HSE06 gives LiInCo4Se8 in F-43m, no. 216 (remark: doubtful: the step to a band edge, which was taken from another method's bands, may not hold here) a computed Eg (direct) of 1.593 eV. r2SCAN+D3(BJ) predicts that lithium orthogermanate in Cmcm, no. 63 has a computed Eg (direct) of 4.965 eV. HSE06 predicts that a sheet of Sb4S3SeTe2 (+1% uniaxial strain along a shortest lattice vector) has a computed Eg (direct) of 1.384 eV. GW (G0W0@PBE) predicts that lithium hydride in Fm-3m, no. 225 (+1.8% [110]/[001] shear strain) has a computed Eg (direct) of 4.837 eV. HSEsol gives potassium hexafluorotitanate in P-3m1, no. 164 a computed Eg (direct) of 7.117 eV. LDA (VWN) gives WSSe in P-3m1, no. 164 (-2.4% (0001) biaxial strain) a computed Eg (direct) of 1.805 eV. Measurements on WSSe (alloy, P63/mmc) find an optical gap of 1.77 eV (1 layer, micro-photoluminescence peak). HSEsol predicts that K2Li2AsBr in R3m, no. 160 has a computed Eg (direct) of 0.864 eV. r2SCAN gives Bi2O2S in I4/mmm (on the lattice of Bi2O2Se) a computed Eg (direct) of 1.939 eV. PBE gives PbZn3S4 in P3m1 a computed Eg (direct) of 1.301 eV. rev-vdW-DF2 gives boron phosphide in P-6m2, no. 187 a computed Eg (direct) of 0.804 eV. When BP (F-43m) is measured, the smallest direct gap is 4.25 eV (film, photo- and electroreflectance). HSE03 predicts that ordered Ta0.5Nb0.5VO5 in Pm, no. 6 has a computed Eg (direct) of 2.677 eV. GW (G0W0@PBEsol) predicts that ReO3-type tungsten trioxide has a computed Eg (direct) of 2.190 eV. When WO3 (P21/c) is measured, the smallest direct gap is 3.5 eV (direct optical gap, photoelectrochemical).